LiRhSn4 (I4/mcm): calculated and measured properties

### Volume
| source | value | notes |
|---|---|---|
| PBE | 21.52 Å³/atom | calculated |
| r²SCAN | 20.94 Å³/atom | calculated |
| r2SCAN+rVV10 | 20.64 Å³/atom | calculated |
| expt. | 20.55 Å³/atom | diffraction |